Computed values

We ran MACE-MPA-0 (machine-learned potential) on Sn2Pb3Se2Te3 (space group #160) (-2.4% uniaxial strain along [1-100]) and found that its elastic strain energy is 2.272 meV/atom and its uniaxial stress σ (positive in tension) is -0.915 GPa.
When HgGaS2 (space group #140) (on the lattice of InGaS2) is calculated with LAK, the density of states N(E) averaged over approximately EF ± 0.2 eV is 0.293 states/eV per atom.
When ordered Ba0.5Ca0.5AgAs0.25P0.75 (space group #8) is calculated with optB86b-vdW (remark: doubtful: it includes the strain energy of another functional's geometry), the enthalpy of mixing ΔH_mix from the P-3m1 end members BaCaAg2As2 and BaCaAg2P2 is 2.354 meV/atom.
When Zr2Co (I4/mcm) is measured, the volume is 18.62 Å³/atom (diffraction). When Zr2Co (space group #140) is calculated with MS1, the volume per atom is 18 Å³ per atom.
We ran r2SCAN on ScZrTi2P2 (space group #107) (remark: without LO-TO splitting) and found that its highest Γ-point phonon frequency is 364 cm⁻¹.
When Rb2AuF (space group #166) is calculated with vdW-DF2, the formation energy per atom is -1.8 eV per atom.
When La2YLuO6 (space group #14) is calculated with WC (remark: doubtful: it includes the strain energy of another functional's geometry), the formation energy per atom is -3.7 eV per atom.
We ran PBEsol on Sr2ScNbO6 (space group #225) and found that its formation energy per atom is -3.2 eV per atom.
As measured, unstrained CuAlO2 (P63/mmc) has a volume of 9.99 Å³/atom (diffraction). When 2H-CuAlO2 (space group P63/mmc) (-0.8% biaxial strain in the (10-10) plane) is calculated with r2SCAN, the volume per atom is 10 Å³ per atom.
We ran rev-vdW-DF2 on rock-salt NbC (space group Fm-3m) (+5.4% shear strain between [110] and [001]) and found that its density of states N(E) averaged over approximately EF ± 0.2 eV is 0.374 states/eV per atom, its average Fermi velocity is 7.827 10⁵ m/s, its elastic strain energy is 16.83 meV/atom and its stress in shear is 8.946 GPa.
When CaIn2SnO6 (space group #146) (+1.5% biaxial strain in the (10-10) plane) is calculated with PBEsol, the static dielectric constant is 13.
We ran rev-vdW-DF2 on ZrTi2Ru (space group P4mm) and found that its calculated bandgap energy is 0.0 eV.
We ran HSE06 on YInCO (space group P63mc) and found that its calculated Eg (direct) is 1.986 eV, its directional harmonic mean hole mass ⟨1/mh*⟩⁻¹ is 0.523 m₀, its Voigt–Reuss–Hill shear modulus is 77.50 GPa, its polycrystalline Young's modulus (Hill) is 195.9 GPa, its elastic stiffness c11 is 267.5 GPa and its elastic stiffness c12 is 75.74 GPa.
When LaYO3 (space group #164) (+2% uniaxial strain along [0001], other dimensions held) is calculated with mBEEF, the calculated Eg (direct) is 4.719 eV.
When V2B3 (space group Cmcm) (+2% uniaxial strain along [100]) is calculated with PET-OMat-S (machine-learned potential), the elastic strain energy is 4.374 meV/atom and the uniaxial stress σ (positive in tension) is 7.627 GPa.
When MgHgS2 (space group P-4m2) (-2% uniaxial strain along [100]) is calculated with revM06, the calculated bandgap energy is 3.5 eV.